Simulation summary

crystal  space group  functional  formation energy [eV per atom]  experimental value
Sc3TlN  #221  r2SCAN  -1.21  -
SrMg2Pd  Cmcm  optB86b-vdW  -0.47  -
SrTa8O14  #55  r2SCAN  -2.83  -
AsPO5  P212121  r2SCAN+rVV10  -1.79  -
YZr  #57  PBEsol  0.04  -
ZnAlAsS  #160  r2SCAN  -0.61  -
HfPd15Pb4  #123  r2SCAN  -0.44  -
In2Se2S  #109  r2SCAN  -0.66  -
BaSn2P2  #166  r2SCAN+rVV10  -0.61  -
LuGaO3  #185  PBE0  -2.85  -
BaSn(BO3)2  #148  r2SCAN  -2.61  -
Cu3VTe2S2  #35  r2SCAN+rVV10  -0.48  -
TlCl2  I41/a  HSEsol  -0.89  -
TaMo  Pm-3m  r2SCAN  -0.20  -
La3Ga5SiO14  P3  r2SCAN  -2.81  -
Sr5In2Bi6  #55  r2SCAN+rVV10  -0.86  -
9R-BaMnO3  -  r2SCAN+U  -2.54  -
MgZn2BeO4  #121  r2SCAN  -2.23  -
SrZn2O3  Pmn21  r2SCAN  -2.02  -
CoNiSi  #62  r2SCAN  -0.41  -
Ta6Cu8Be15  #225  r2SCAN  -0.23  -
VSiO3  #15  r2SCAN+U  -2.74  -
Ba6Sb3O2  I4/mmm  rev-vdW-DF2  -1.69  -
orthorhombic SiAs2  -  optB86b-vdW  -0.07  formation enthalpy -11.1 kJ/mol (298 K, direct synthesis drop calorimetry)